According to r2SCAN, GeO2 (space group Pna2_1) has a volume of 15 Å³/atom. In experiments on GeO2 (P42/mnm), the volume is 9.26 Å³/atom (diffraction). According to r2SCAN+rVV10, ordered Y2Te2.5Se0.5 (space group C2/m) has a volume of 33 Å³/atom. At the r2SCAN level, Nb6WIr (space group Amm2) shows a volume of 17 Å³/atom. According to r2SCAN+rVV10, BaCa3Ni2 (space group C2/m) has a volume of 32 Å³/atom. According to r2SCAN+rVV10, NpSrBr6 (space group C2/m) has a volume of 36 Å³/atom. At the r2SCAN+U level, CrMnMg30O32 (space group P4/mmm) shows a volume of 9 Å³/atom. According to r2SCAN, CuCoSiS4 (space group Imma) has a volume of 16 Å³/atom. According to r2SCAN+rVV10, PuYCs2Se4 (space group P2/m) has a volume of 33 Å³/atom. At the r2SCAN+rVV10 level, C6H9IO4 (space group P2_12_12_1) shows a volume of 9 Å³/atom. Experiment gives it a volume of 9.51 Å³/atom (120 K, diffraction). At the r2SCAN level, BiSn5In7 (space group Cm) shows a volume of 28 Å³/atom. According to r2SCAN+U, Sr2MnCmO6 (space group P2_1/c) has a volume of 13 Å³/atom. At the r2SCAN+rVV10 level, Rb2CsSb2Cl9 (space group P-3m1) shows a volume of 31 Å³/atom. According to r2SCAN+rVV10, Cs3TlZn2Br8 (space group P-3m1) has a volume of 38 Å³/atom. According to r2SCAN, HfNa6F12 (space group P-1) has a volume of 14 Å³/atom. According to r2SCAN+U, CrSrF6 (space group Fm-3m) has a volume of 19 Å³/atom. Experiment gives CrSrF6 (R-3m) a volume of 12.52 Å³/atom (diffraction). At the r2SCAN level, IrLiRb2F6 (space group Fm-3m) shows a volume of 14 Å³/atom. At the r2SCAN+U level, Pu2CeO4 (space group Fd-3m) shows a volume of 18 Å³/atom. At the r2SCAN+rVV10 level, C16H6S6 (space group P2_1/c) shows a volume of 13 Å³/atom. According to r2SCAN+rVV10, WV2Se4S2 (space group P3m1) has a volume of 20 Å³/atom. At the r2SCAN+U level, V2ZrMgO6 (space group P1) shows a volume of 11 Å³/atom. At the r2SCAN level, Pd2CeP2 (space group I4/mmm) shows a volume of 17 Å³/atom. At the r2SCAN level, MgAg2Al (space group P4/mmm) shows a volume of 17 Å³/atom. At the r2SCAN+rVV10 level, PaPb2LiS5 (space group Cmc2_1) shows a volume of 24 Å³/atom. According to r2SCAN, SrNiCuSi (space group P-3m1) has a volume of 19 Å³/atom.